Calculated properties

- I1 Mg2 P1 (space group R3m): PBE0@PBE theoretical smallest valence-to-conduction band gap at the same k-point 2.583 eV
- silicon dioxide (space group C2/c): HSE06 theoretical smallest valence-to-conduction band gap at the same k-point 7.473 eV [lab value: SiO2 (P42/mnm): optical gap 8.75 eV (single crystal, 290 K, optical absorption threshold)]
- ordered Mg0.5Zn0.5O (space group Cm): GLLB-SC theoretical smallest valence-to-conduction band gap at the same k-point 4.151 eV [lab value: Mg0.5Zn0.5O (alloy, P63mc): band gap 4.5 eV (film)]
- wurtzite aluminium nitride (space group P63mc), biaxially strained by +3.6% in the (0001) plane: rev-vdW-DF2 theoretical smallest valence-to-conduction band gap at the same k-point 3.432 eV [lab value: unstrained AlN (hexagonal, P63mc): band gap 6.0 eV]
- lutetium oxysulphide (space group P-3m1): HSE06@PBE theoretical smallest valence-to-conduction band gap at the same k-point 4.154 eV [lab value: optical gap 4.48 eV (at an unstated temperature, by diffuse reflectance, on a powder)]
- ScBN2 (space group P3m1): HSE06 theoretical smallest valence-to-conduction band gap at the same k-point 3.290 eV
- Al1 In1 Mg1 O4 (space group R3m): PBE+D3(BJ) theoretical smallest valence-to-conduction band gap at the same k-point 2.754 eV
- lithium scandium oxide (space group P63/mmc): r2SCAN theoretical smallest valence-to-conduction band gap at the same k-point 4.344 eV
- ordered Ge0.25Si0.75 (space group R3m): GW (G0W0 from PBE) theoretical smallest valence-to-conduction band gap at the same k-point 1.814 eV
- ordered Zr0.5Ti0.5O2 (space group Cmmm), +3% [001] uniaxial strain: GW (G0W0 from LDA) theoretical smallest valence-to-conduction band gap at the same k-point 3.837 eV [lab value: unstrained Zr0.5Ti0.5O2 (alloy, Pbcn): band gap 3.65 eV (diffuse reflectance at room temperature)]
- Bi2ScIn3Sb2Te12, sheet, +1.5% biaxial strain in its plane: HSEsol theoretical smallest valence-to-conduction band gap at the same k-point 0.468 eV
- Hf1 O8 Sn3 (space group Cmmm), P = 1.5 GPa: HSE06 theoretical smallest valence-to-conduction band gap at the same k-point 2.553 eV
- aluminium oxide (space group Cmc21): RPBE theoretical smallest valence-to-conduction band gap at the same k-point 4.479 eV [lab value: Al2O3 (hR10, R-3c): band gap 8.7 eV (ceramic, >99% purity)]
- Sn3Si3N8 (space group Pm), +1.2% biaxial strain in the (010) plane: revTPSS theoretical smallest valence-to-conduction band gap at the same k-point 1.386 eV
- Cl1 Ga2 I1 Te2, freestanding sheet, in-plane strain: +1.5%, biaxial: HSE03 theoretical smallest valence-to-conduction band gap at the same k-point 2.467 eV
- Ba1 Hf2 O6 Sr1 (space group Fm-3m): HSE06@PBE theoretical smallest valence-to-conduction band gap at the same k-point 5.459 eV
- Cd1 Mg6 O8 Zn1 (space group P2/m), biaxially strained by +0.5% in the (010) plane: HSE06@PBE theoretical smallest valence-to-conduction band gap at the same k-point 4.364 eV
- Be3 Mg1 O4 (space group I-42m), biaxially strained by -1.5% in the (100) plane: PBE0 theoretical smallest valence-to-conduction band gap at the same k-point 8.549 eV
- 2H-tungsten(IV) selenide (space group P63/mmc), P = 6 GPa: r2SCAN theoretical smallest valence-to-conduction band gap at the same k-point 1.702 eV [lab value: WSe2 (2H, P63/mmc) at ambient pressure: smallest direct gap 1.78 eV (single crystal, 117 K, A exciton series limit, n = 2 to 5, thickness above 200 nm, exciton absorption series)]
- ferroelectric orthorhombic hafnium dioxide, biaxially strained by +1.2% in the (001) plane: PBEsol theoretical smallest valence-to-conduction band gap at the same k-point 4.557 eV [lab value: unstrained HfO2 (monoclinic, P21/c): smallest direct gap 5.61 eV (powder, 300 K, diffuse reflectance)]
- ordered W0.5Mo0.5Se2 (space group P-6m2): PBE0@PBE theoretical smallest valence-to-conduction band gap at the same k-point 2.647 eV [lab value: W0.5Mo0.5Se2 (alloy, P63/mmc): smallest direct gap 1.56 eV (optical absorption at room temperature)]
- bismuth oxyselenide (space group I4/mmm): r2SCAN theoretical smallest valence-to-conduction band gap at the same k-point 1.901 eV
- Hf1 O5 W1 (space group Pmc21): PBEsol theoretical smallest valence-to-conduction band gap at the same k-point 2.408 eV
- Si7Ge (space group P-43m), +1.2% biaxial strain in the (001) plane: PBEsol theoretical smallest valence-to-conduction band gap at the same k-point 0.196 eV